Task: estimate the r²SCAN+SOC result for ordered Mg0.25Cd0.5Hg0.25S0.25Se0.75 (Pm).
Answer: V/N 27 A^3/atom

Q: What does vdW-DF-cx give for KAu intermetallic (Cmcm)?
A: The calculated energy band gap is 0.0 eV.

Task: estimate the DD-r²SCANH result for SNF (P-42_1c) (at 4 GPa).
Answer: calculated direct gap E_g,dir 6.546 eV

Task: estimate the LDA result for the strontium titanium antimonide SrTiSb (I4/mmm) (+1% equibiaxial strain in (110)).
Answer: electronic density of states near the Fermi level (within about 0.2 eV) 1.168 states/eV per atom

Task: estimate the HSE06 result for RuRh intermetallic (Pmmn) (same cell size and shape as RuPt).
Answer: electronic density of states near the Fermi level (within about 0.2 eV) 0.873 states/eV per atom and mean Fermi speed 5.573 10⁵ m/s

Experimentally, Ag2PbO2 (C2/c) has b = 8.704 Å (crystal structure refinement, on the paper's own axes).
Task: estimate the r2SCAN result for the silver lead oxide Ag2PbO2 (C2/c).
Answer: a 8.669 Å, b-axis length 8.907 Å, unit cell dimension c 6.085 Å, volumetric mass density 8.548 g cm⁻³, average nearest-neighbor distance ⟨d_NN⟩ 2.124 Å and interaxial angle β in the conventional cell 131.2 deg

Q: What does r2SCAN give for GaAlNP (P3m1)?
A: The lowest zone-center optical phonon frequency (negative if imaginary) is 116.5 cm^-1.

Q: What does HSE06 give for SrAl2S4 (I422) (+1.6% biaxial strain in the (110) plane)?
A: The lowest zone-center optical phonon frequency (negative if imaginary) is 59.59 cm^-1.

Q: What does r2SCAN give for ordered Sc0.5Ga0.25Al0.25N (C2/m)?
A: The a is 10.04 Å, the b-axis length is 3.080 Å, the unit cell dimension c is 5.335 Å, the volumetric mass density is 4.964 g cm⁻³, the average nearest-neighbor distance ⟨d_NN⟩ is 2.128 Å and the interaxial angle β in the conventional cell is 100.3 deg.

Task: estimate the PBEsol+SOC result for Ba2Cu2CoO2S2 (I4/mmm) (at 12 GPa).
Answer: magnetic moment per atom 0.2 μB per atom

Task: estimate the PBEsol result for HfSn2 (Cmcm).
Answer: lowest zone-center optical phonon frequency (negative if imaginary) 60.74 cm^-1

Task: estimate the TM result for TiSnS2Te2 (C2) (remark: doubtful: it includes the strain energy of another functional's geometry).
Answer: ΔH_f -0.5 eV atom⁻¹

Task: estimate the PBEsol+DMFT result for V2Fe3Al (P4/mmm).
Answer: largest persistent d-electron local moment in the paramagnet 0.694 μB, maximum equal-time d-shell moment 1.829 μB and effective mass enhancement 1.671

Q: What does HSE12s give for Rb2LiTeH (P4/mmm)?
A: The calculated direct gap E_g,dir is 2.210 eV.

Task: estimate the MS0 result for the barium silver phosphide Ba2Ag3P (Pmm2).
Answer: electronic density of states near the Fermi level (within about 0.2 eV) 0.396 states/eV per atom

Q: What does r2SCAN give for W2Mo3 (Fmmm)?
A: The a is 4.462 Å, the b-axis length is 4.468 Å, the unit cell dimension c is 15.80 Å, the volumetric mass density is 13.82 g cm⁻³, the average nearest-neighbor distance ⟨d_NN⟩ is 2.734 Å and the mean separation ⟨d⟩ between tungsten and its 8 closest neighbors is 2.735 Å.